Computed values

crystal & space group & case & functional & remark & volume [Å³/atom] & experiment \\
\hline
ordered Sr$_{0.5}$Ca$_{0.5}$O & R-3m, rhombohedral & m/n superlattice, m = 2, n = 2 & PBEsol & - & 15.2 & - \\
MoVC$_{2}$ & P3m1, trigonal & m/n superlattice, m = 4, n = 4 & PBEsol & - & 9.7 & - \\
TaNi2 & I4/mmm & - & SevenNet-l3i5 (machine-learned potential) & - & 13.2 & volume = 13.23 Å³/atom (diffraction) \\
inverse perovskite SnSr$_{3}$O & - & - & r2SCAN+rVV10 & - & 26.9 & - \\
MnCaO$_{2}$ & Pmmm, orthorhombic & m/n superlattice, m = 3, n = 3 & SevenNet-0 (machine-learned potential) & - & 12.8 & - \\
MgY3C & Pm-3m & - & MACE-MPA-0 (machine-learned potential) & - & 24.5 & - \\
ZrTa3AlSn & Amm2 & 2 + 2 superlattice & SevenNet-0 (machine-learned potential) & - & 19.5 & - \\
In2Ga2N3As & P3m1 & - & PBEsol & - & 16.0 & - \\
Ti$_{2}$Ge & I4/mcm, tetragonal & - & LDA & - & 15.4 & - \\
KNaPo & P4/nmm & - & PBEsol & - & 36.5 & - \\
MoWCr2Ni2 & Pmma & 2 + 2 superlattice & PET-OMat-S (machine-learned potential) & - & 12.6 & - \\
ordered Ba$_{0.5}$Sr$_{0.5}$CdSb$_{2}$ & P4mm, tetragonal & m/n superlattice, m = 1, n = 1 & PBEsol & - & 29.5 & - \\
ordered Ba$_{0.5}$Ca$_{0.5}$Se$_{0.25}$S$_{0.25}$Te$_{0.5}$ & P-1, triclinic & m/n superlattice, m = 2, n = 2 & PBEsol & - & 32.1 & - \\
ordered GaP$_{0.5}$Sb$_{0.5}$ & Cm, monoclinic & - & PET-OMAD-S (machine-learned potential) & - & 24.0 & - \\
Ca$_{4}$SrBaSeTe$_{5}$ & Cm, monoclinic & m/n superlattice, m = 1, n = 1 & r²SCAN & - & 34.2 & - \\
RuNiSrSiGe & Imm2, orthorhombic & m/n superlattice, m = 3, n = 3 & SevenNet-0 (machine-learned potential) & - & 18.5 & - \\
ordered AgIn$_{0.5}$Ga$_{0.5}$O$_{2}$ & P2/m, monoclinic & m/n superlattice, m = 1, n = 1 & SevenNet-l3i5 (machine-learned potential) & - & 14.0 & - \\
ordered RhSn$_{0.5}$Si$_{0.5}$S & P-1, triclinic & m/n superlattice, m = 4, n = 4 & r²SCAN & - & 17.2 & - \\
Al$_{3}$ZrHf & C2, monoclinic & m/n superlattice, m = 4, n = 4 & r²SCAN & - & 18.2 & - \\
ordered Ba$_{0.5}$Ca$_{0.5}$CuAs$_{0.5}$Sb$_{0.5}$ & Pmm2, orthorhombic & m/n superlattice, m = 2, n = 2 & r²SCAN & - & 24.7 & - \\
RuAlMo$_{4}$N$_{2}$ & P-6m2, hexagonal & m/n superlattice, m = 1, n = 1 & r²SCAN & - & 12.6 & - \\
ordered FeCo$_{2}$Al$_{0.5}$Ga$_{0.5}$ & P4/mmm, tetragonal & m/n superlattice, m = 1, n = 1 & r²SCAN & - & 11.3 & - \\
InN & F-43m, cubic & - & PBEsol & - & 15.5 & InN (P63mc): volume = 15.39 Å³/atom (diffraction) \\
ZnFeZr$_{2}$ & P4/mmm, tetragonal & - & SevenNet-l3i5 (machine-learned potential) & doubtful: it relaxed to a cell whose proportions differ from the given one's by over 8% & 17.5 & - \\